Q: What does r2SCAN+rVV10 give for monoclinic Ag2ZnGeTe3S (Cm)?
A: The theoretical band-gap energy is 0.10 eV.

Task: estimate the r2SCAN result for orthorhombic HfCoAl2 (Cmcm).
Answer: 300 K resistivity of 8-nm-wide square nanowires calculated with the r²SCAN functional 24.5 μΩ cm

Task: estimate the learned potential, on a structure that it relaxed and DFT didn't result for the (114) surface of MnPt4Cu3 (I4/mmm) (slab: large).
Answer: fluorine adsorption energy predicted by a machine-learning interatomic potential on a structure optimised by the potential rather than by DFT -0.03 eV, H2O adsorption energy E_ads by machine-learned force field (MLFF-optimised geometry, not re-optimised with DFT) -0.59 eV and adsorption energy difference (F minus H2O) from a machine-learning interatomic potential at its own optimized geometry without DFT reoptimization 0.56 eV

Q: What does r2SCAN give for orthorhombic Pd2Te (Pnma)?
A: The calculated density is 9.89 g/cm3, the E_coh is 3.80 eV atom⁻¹ and the density of states at the Fermi energy is 0.49 per eV per atom.

Q: What does G0W0 from r2SCAN give for Ba3Sc2WO9 (P-3m1)?
A: The theoretical E_g^QP (G₀W₀) is 4.38 eV.

Q: What does r2SCAN give for double perovskite Ba2NiMoO6?
A: The maximum local magnetic moment is 1.66 μ_B, the magnetisation μ_0M is 0.00 T and the E(lowest non-FM order) − E(FM) is -27 meV per magnetic atom.
In the lab, it shows an ordered moment of 2.04 μB (for Ni, neutron powder diffraction).

Q: What does r2SCAN give for orthorhombic Lu7Bi8ZrO32(110) surface (I222)?
A: The surface energy per unit area is 1.08 J/m^2.

Q: What does r2SCAN+rVV10 give for triclinic AgCu3In4Se8 (P1)?
A: The volume is 25.0 A^3/atom.

Task: estimate the r2SCAN result for CeCuSi2 (Cmcm).
Answer: maximum local magnetic moment 0.90 μ_B, magnetisation μ_0M 0.00 T, magnitude of the spin polarization at the Fermi level 0.00 % and E(lowest non-FM order) − E(FM) -4 meV per magnetic atom

Q: What does PBEsol give for anti-CdI2-type Ti2O(0001) surface (P-3m1)?
A: The workfunction is 4.43 eV.

Task: estimate the r2SCAN result for orthorhombic TiMoPd6(010) surface (Pmm2).
Answer: surface energy per unit area 2.09 J/m^2

Task: estimate the r2SCANh result for triclinic CaMg7Zn24O32 (P1).
Answer: theoretical band-gap energy 2.75 eV

Q: What does HSE06 give for orthorhombic AgMgGaTe3 (C2221)?
A: The volume is 31.8 A^3/atom.

Task: estimate the LDA result for Zr4AlC3 (P63/mmc).
Answer: calculated density 6.07 g/cm3, energy relative to competing phases 8 meV per atom and density of states at the Fermi energy 0.21 per eV per atom

Q: What does r2SCAN+U, at the ground state's structure give for monoclinic Gd2SiO5?
A: The estimated energy separation from the Ce³⁺ 5d state to the conduction band minimum is 0.64 eV.

Q: What does HSE06+D3 give for tetragonal AgMg2GaTe4 (I-42m)?
A: The magnetic moment is 0.00 μ_B/atom.

Task: estimate the r2SCAN result for monoclinic Y15MnO16(O2)8 (Cm) (remark: the magnetic order is undecided).
Answer: magnetic moment 0.08 μ_B/atom

Q: What does r2SCAN+rVV10 give for the (0001) surface of KZrS2 (R-3m)?
A: The surface energy per unit area is 0.66 J/m^2.

Q: What does HSE06 give for karrooite (MgTi2O5) (Cmcm)?
A: The theoretical min. direct gap is 4.54 eV.
Experimentally, it has a band gap of 3.6 eV (298 K).

Q: What does optB86b-vdW give for rhombohedral GeTe?
A: The ΔH_f is -0.10 eV atom⁻¹.
As measured, GeTe (R3m) has a formation enthalpy of -0.174 eV/atom.

Q: What does HSE06+D3 give for triclinic SbTe2F6 (P-1)?
A: The magnetic moment is 0.00 μ_B/atom.

Q: What does r2SCAN+rVV10 give for the (101) surface of ZnInGaSe4 (I-4)?
A: The surface energy per unit area is 0.69 J/m^2.

Task: estimate the r2SCAN result for Heusler ScPd2Sn(110) surface.
Answer: workfunction 4.00 eV

Task: estimate the r2SCAN+rVV10 result for orthorhombic Ag2HgGeTe2S2(113) surface (Fmm2).
Answer: surface energy per unit area 0.37 J/m^2